According to MACE-MPA-0 (machine-learned potential), rutile titania (P42/mnm, no. 136) (uniaxial strain ∥ [001]: -2%) has a volume of 10.6 Å3/atom. As measured, unstrained TiO2 (P42/mnm) has a volume of 10.40 Å³/atom (diffraction).
According to RPBE, β-silicon nitride has a volume of 10.7 Å3/atom. As measured, it has a volume of 10.39 Å³/atom (200 K, diffraction).
At the PBEsol level, In3BP4 (P-43m) shows a volume of 21.2 Å3/atom.
At the PET-MAD-S 1.6 (machine-learned potential) level, trigonal CdZnSeTe (P3m1, no. 156) shows a volume of 28.7 Å3/atom.
According to PBEsol, hexagonal AlHf4N3 (P63/mmc, no. 194) has a volume of 13.3 Å3/atom.
According to PBE+D3(BJ), orthorhombic Mo3NbS8 (Imm2, no. 44) has a volume of 17.5 Å3/atom.
According to LDA, CuAu-ordered AlGaAs2 has a volume of 22.3 Å3/atom.
According to TPSS, orthorhombic Al3PAs2 (Imm2, no. 44) has a volume of 22.3 Å3/atom.